First-principles data

| Crystal | Space group | System | Functional | Remark | Result | lab value |
|---|---|---|---|---|---|---|
| trigonal WNb2 | P-3m1 | (0001) biaxial strain, ε = +0.5% | DFT-PBEsol | doubtful | mean Fermi velocity 4.992 10⁵ m/s | - |
| hexagonal AgIn | P-6m2 | (0001) biaxial strain, ε = +4.5% | PET-OMat-S (machine-learned potential) | - | energy relative to the unstrained cell 19.53 meV/atom; mean in-plane stress, positive in tension 1.270 GPa | - |
| monoclinic LaLuTaNbO8 | P2 | (010) biaxial strain, ε = -2% | LAK | - | electron effective mass 3.02 electron masses | - |
| trigonal Ge3As4 | P31c | - | DFT-PBEsol | - | density 5.049 g/cm³; mean distance to the nearest neighbour 2.464 Å; lattice constant a 10.32 Å; lattice constant c 7.387 Å; mean distance from the As site to its 3 nearest neighbours 2.491 Å | - |
| orthorhombic LaAg2 | Imma | (010) biaxial strain, ε = +1% | MACE-MPA-0 (machine-learned potential) | - | energy relative to the unstrained cell 1.473 meV/atom; mean in-plane stress, positive in tension 0.935 GPa | - |
| TaVO5 | I4mm | at 4 GPa | DFT-PBE | - | volume 17 Å³ per atom | TaVO5 (Pnma) at ambient pressure: volume 16.19 Å³/atom (diffraction) |
| HfNbS4 | - | nanosheet, -1.2% uniaxial strain along the shortest lattice vector | DFT-PBEsol | - | transverse strain in the plane 0.237 % | - |
| monoclinic Ga3AlP2As2 | Cm | +1.5% [001] uniaxial strain | GFN1-xTB (tight binding) | - | volume 23 Å³ per atom | - |
| CaF2 | Fm-3m | +2.25% shear strain between [001] and [110] | DFT-r2SCAN | - | electron effective mass 0.56 electron masses | - |
| monoclinic NaMnO2 | P2/c | - | DFT-PBEsol | doubtful | hole mass (harmonic mean over directions) 0.847 m_e | - |
| tetragonal Fe7Co4Ni3 | P4/mmm | - | DFT-PBEsol | - | lattice constant a 2.854 Å; lattice constant c 18.90 Å; density 8.656 g/cm³; mean distance to the nearest neighbour 2.425 Å; shortest distance from Ni to its first shell of neighbours 2.429 Å; longest distance from Ni to its first shell of neighbours 2.854 Å | - |
| ZrTiSn2S8 | - | nanosheet, strained +1.5% along both in-plane axes | DFT-HSE06 | - | ionization energy 7.2 eV | - |
| tetragonal Hg2ZnSe3 | I-4m2 | - | DFT-PBEsol | doubtful | shear modulus (Hill average) 16.96 GPa; Young's modulus (Hill average) 46.17 GPa; elastic constant C11 82.13 GPa; elastic constant C12 34.39 GPa; elastic constant C13 48.87 GPa; elastic constant C33 70.59 GPa | - |
| rhombohedral BaSrTi2O6 | R3m | (0001) biaxial strain, ε = +1% | DFT-PBEsol | - | electron effective mass 0.87 electron masses | - |
| cubic Ba2BiTaO6 | Fm-3m | +0.8% biaxial strain in the (001) plane | DFT-HSE06 | - | calculated band gap 3.8 eV | Ba2BiTaO6 (R-3): band gap 3.2 eV (film, 40 nm, optical absorption) |
| trigonal GaAl2As3 | P3m1 | -0.8% [1-100] uniaxial strain | DFT-PBEsol | - | mean transverse strain 0.202 % | - |
| cubic Ba2InReO6 | Fm-3m | - | DFT-PBE | - | formation energy -2.1 eV per atom | - |
| tetragonal HfZrTi2O8 | I-4 | (001) biaxial strain, ε = -2.4% | DFT-PBE | - | strain normal to the (001) plane 1.991 % | - |
| Bi2Se2Te | - | nanosheet, strained +1.5% along both in-plane axes | DFT-PBE | - | ionization energy 6.0 eV | - |
| trigonal ordered Cd0.5Zn0.5S | P3m1 | - | GLLB-SC | - | hole mass (harmonic mean over directions) 0.486 m_e | - |
| B1 YN | - | - | DFT (LDA) | - | volume 14 Å³ per atom | volume 14.50 Å³/atom (diffraction) |
| GeBi2STe3 | - | nanosheet | DFT-PBE | doubtful | ionization energy 5.2 eV | - |
| orthorhombic WRuIr2 | Pmm2 | uniaxially strained by +2% along [001], zero transverse strain | r2SCAN+rVV10 | - | calculated band gap 0.0 eV | - |
| trigonal ordered In0.5Ga0.5P | P3m1 | - | HSE06@PBE | - | calculated smallest direct gap 1.179 eV | In0.5Ga0.5P (alloy, F-43m): band gap 1.9 eV (295 K) |